Computed values

In the lab, InSb (zincblende, F-43m) shows a bulk modulus of 45.6 GPa (ultrasonic). When rock-salt InSb (Fm-3m) is calculated with PBEsol, the compression modulus is 57 GPa.
As measured, AuCu3 (Pm-3m) has a bulk modulus of 152 GPa. When auricupride (AuCu3) is calculated with PBEsol, the compression modulus is 175 GPa.
When ZnS (F-43m) is measured, the bulk modulus is 77 GPa (zincblende, low-temperature limit). When zinc-blende ZnS is calculated with PBEsol, the compression modulus is 80 GPa.
When Sc3PbS4 (Pm-3m) is calculated with PBEsol, the compression modulus is 90 GPa.
When Ta2VN3 (P-6m2) is calculated with PBEsol, the compression modulus is 353 GPa.
We ran PET-OMAD-S (machine-learned potential) on ordered CdSe0.75S0.25 (P-43m) and found that its compression modulus is 53 GPa.
We ran PBEsol on ordered PtTe0.5S0.5 (Fmmm) and found that its compression modulus is 101 GPa.
When AuCuSn2 (P-3m1) is calculated with PBEsol, the compression modulus is 93 GPa.
When Li2PdGa (F-43m) is calculated with PBEsol, the compression modulus is 77 GPa.
We ran PBEsol on CdZnSe2 (P-4m2) (-2% uniaxial strain along [001]) and found that its compression modulus is 60 GPa.
When TiNb2Ru3 (P4/mmm) is calculated with PBEsol, the compression modulus is 249 GPa.
When In2GaN3 (Immm) is calculated with PBEsol, the compression modulus is 188 GPa.
When BeZnS2 (P3m1) (+3% biaxial strain in the (0001) plane) is calculated with PBEsol, the compression modulus is 72 GPa.
When Zr2TiC3 (I4/mmm) is calculated with PBEsol, the compression modulus is 239 GPa.
When LiPdGa2 (Fm-3m) is calculated with PBEsol, the compression modulus is 99 GPa.
Measurements on AlN (Fm-3m) find a bulk modulus of 295 GPa (powder, diamond anvil cell equation of state). We ran PET-OMAD-S (machine-learned potential) on AlN (Fm-3m) and found that its compression modulus is 252 GPa.
We ran r²SCAN on VZrC2 (P-6m2) and found that its compression modulus is 201 GPa.
When ordered RbO3I0.5Br0.5 (R3m) is calculated with LDA, the compression modulus is 35 GPa.
As measured, SiO2 (amorphous) has a bulk modulus of 36.5 GPa (isothermal). We ran PBEsol on SiO2 (Cc) and found that its compression modulus is 18 GPa.
When In3BP4 (P-43m) is calculated with GFN1-xTB (tight binding), the compression modulus is 79 GPa.
When Nb3MoN4 (P-6m2) is calculated with PET-OMat-S (machine-learned potential), the compression modulus is 320 GPa.
We ran PBEsol on TaWCo6 (P-6m2) and found that its compression modulus is 295 GPa.
Experimentally, NaI (Fm-3m) at ambient pressure has a bulk modulus of 14.5 GPa. We ran PBEsol on B1 NaI (at 1 GPa) and found that its compression modulus is 22 GPa.
When MoH2 (Fm-3m) is calculated with PBE, the compression modulus is 210 GPa.